crystal  theory  V/N [Å3/atom]  measured
cubic gallium mononitride  GGA-PBEsol  11.4  GaN (P63mc): volume = 11.52 Å³/atom (diffraction)